DFT results

At the r2SCAN meta-GGA level, Al₄V₄Nb₃Ta (space group Pmm2) (+1% biaxial strain in the (001) plane) shows a cell volume per atom of 15.7 Å³/atom.
At the r2SCAN meta-GGA level, Ga₄Ge₂TeSe (space group I-4) shows a cell volume per atom of 25.1 Å³/atom.
According to r2SCAN+SOC, CuLi₄Si (space group P4/mmm) has a cell volume per atom of 18.9 Å³/atom.
At the PET-MAD-S 1.6 (machine-learned potential) level, Sc₃As₂S (space group Immm) shows a cell volume per atom of 19.6 Å³/atom.
According to r2SCAN meta-GGA, Al₃PtTa₂ (space group P6₃/mmc) has a cell volume per atom of 15.4 Å³/atom.
At the PET-OMAD-S (machine-learned potential) level, Hf2CSi (space group P63/mmc) shows a cell volume per atom of 15.2 Å³/atom.
According to Hartree-Fock, LiFeZr2O6 (space group R3) has a cell volume per atom of 11.8 Å³/atom.
At the MACE-MPA-0 (machine-learned potential) level, KGaH4 (space group F-43m) shows a cell volume per atom of 16.9 Å³/atom. When KGaH4 (Pnma) is measured, the volume is 15.26 Å³/atom (diffraction).
At the SCAN+rVV10 level, LuLiS₂ (space group I4₁/amd) shows a cell volume per atom of 18.9 Å³/atom.
At the r2SCAN meta-GGA level, AgPtSc₂ (space group P4/mmm) shows a cell volume per atom of 18.7 Å³/atom.
According to HSE06 hybrid DFT, PdAuIn2 (space group Immm) has a cell volume per atom of 18.7 Å³/atom.
At the r2SCAN meta-GGA level, Cu₃AgIr (space group Cm) (+3.6% biaxial strain in the (001) plane) shows a cell volume per atom of 13.9 Å³/atom.
According to MACE-MPA-0 (machine-learned potential), Al₂BaO₄ (space group Ama2) (+2% biaxial strain in the (001) plane) has a cell volume per atom of 15.8 Å³/atom. Experiment gives unstrained Al2BaO4 (P6322) a volume of 14.82 Å³/atom (diffraction).
According to r2SCAN meta-GGA, Al₂Ru₃Mo (space group P4/mmm) has a cell volume per atom of 13.8 Å³/atom.
At the DFT (PBEsol) level, YCaSi₂ (space group Amm2) shows a cell volume per atom of 21.8 Å³/atom.
At the SG4 level, Pt₂SeS (space group Fmmm) shows a cell volume per atom of 19.7 Å³/atom.
According to HSE06 hybrid DFT, Cd₂BaTl₂O₄ (space group C2/m) has a cell volume per atom of 20.9 Å³/atom.
According to DFT (PBEsol), alpha-Ti (space group P63/mmc) has a cell volume per atom of 16.7 Å³/atom. Measurements on it find a volume of 17.66 Å³/atom (diffraction).
At the DFT (PBEsol) level, Na₂KAsS₄ (space group I-42m) shows a cell volume per atom of 25.6 Å³/atom.
According to PET-OMat-S (machine-learned potential), zinc-blende BeS (space group F-43m) has a cell volume per atom of 14.5 Å³/atom.
According to DFT-LDA, Cr₂LaSi₂C (space group P4/mmm) (-1% uniaxial strain along [001]) has a cell volume per atom of 13.8 Å³/atom.
At the DFT-LDA level, Au₄V (space group I4/mmm) (+1.5% biaxial strain in the (001) plane) shows a cell volume per atom of 16.0 Å³/atom.
At the HSE06 hybrid DFT level, W₂VTi (space group F-43m) shows a cell volume per atom of 15.2 Å³/atom.
At the HSE06+D3(BJ) level, Ti2Mo2S5Te3 (space group P3m1) shows a cell volume per atom of 19.6 Å³/atom.
At the HSE06 hybrid DFT level, GaTaHf (space group Fmmm) shows a cell volume per atom of 18.1 Å³/atom.
At the vdW-DF2 level, Ga₃IrLa (space group I4mm) shows a cell volume per atom of 22.5 Å³/atom.
At the r2SCAN meta-GGA level, V2CuAl (space group P4/mmm) shows a cell volume per atom of 13.1 Å³/atom.
According to DFT (PBEsol), AlIn₅As₃Sb₃ (space group P3m1) has a cell volume per atom of 30.4 Å³/atom.
According to r2SCAN meta-GGA, Bi₂In₄Ca (space group C2/m) has a cell volume per atom of 28.6 Å³/atom.
At the r2SCAN meta-GGA level, TiAg₄Te₃S (space group Cm) shows a cell volume per atom of 27.5 Å³/atom.
At the DFT (PBEsol) level, low cristobalite (SiO₂) (+1% biaxial strain in the (100) plane) shows a cell volume per atom of 15.2 Å³/atom. When unstrained SiO2 (P41212) is measured, the volume is 14.35 Å³/atom (diffraction).
According to PET-OMat-S (machine-learned potential), Y₂O₂Se (space group P-3m1) has a cell volume per atom of 17.5 Å³/atom.